Simulation summary

LaAuGe [P6$_3$mc], +1.5% biaxial strain in the (0001) plane
functional: DFT-r2SCAN
unit-cell parameter a: 4.558 Å
length of lattice vector c: 8.072 Å
mass density: 9.343 g cm⁻³
mean distance to the closest neighbouring atom: 2.830 Å
shortest center-to-vertex distance in the Au coordination polyhedron: 2.649 Å
longest center-to-vertex distance in the Au coordination polyhedron: 2.649 Å
experiment: unstrained LaAuGe (P63mc): a = 4.462, c = 8.161 Å (diffraction)

L12 scandium trialuminide
functional: DFT-PBEsol
unit-cell parameter a: 4.072 Å
mass density: 3.097 g cm⁻³
mean distance to the closest neighbouring atom: 2.879 Å
shortest center-to-vertex distance in the Sc coordination polyhedron: 2.879 Å
longest center-to-vertex distance in the Sc coordination polyhedron: 2.879 Å
experiment: a = 4.103 Å (L12 ordered cubic, 300 K), density = 3.032 g/cm³ (X-ray density)

Mg$_3$ZnO$_4$ [Pm$\bar{3}$m]
functional: DFT-PBEsol
unit-cell parameter a: 4.230 Å
mass density: 4.439 g cm⁻³
mean distance to the closest neighbouring atom: 2.115 Å
shortest center-to-vertex distance in the O coordination polyhedron: 2.115 Å
longest center-to-vertex distance in the O coordination polyhedron: 2.115 Å

CuAl3 [I4/mmm]
functional: DFT-PBEsol
unit-cell parameter a: 3.897 Å
length of lattice vector c: 7.794 Å
mass density: 4.054 g cm⁻³
mean distance to the closest neighbouring atom: 2.756 Å